DFT results

Crystal & Space group & Case & Theory & Volume [Å³/atom] & measured \\
\hline
Ba2CoMnO6 & C2/m & - & r2SCAN+U & 14 & - \\
Cu2Mn3O8 & C2/m & - & DFT-r2SCAN & 10 & volume = 10.04 Å³/atom (diffraction) \\
LiAsO2 & P2/c & - & DFT-r2SCAN & 13 & - \\
NaH2PO4·H2O & Pna21 & - & DFT-r2SCAN & 10 & - \\
Li2HgPd2O4 & C2/m & - & DFT-r2SCAN & 13 & - \\
LiLaMg2 & Fm-3m & no spin & DFT-r2SCAN & 27 & - \\
Ag2RuTaO6 & R-3 & - & DFT-r2SCAN & 12 & - \\
Au3SI & R3m & - & rev-vdW-DF2 & 28 & - \\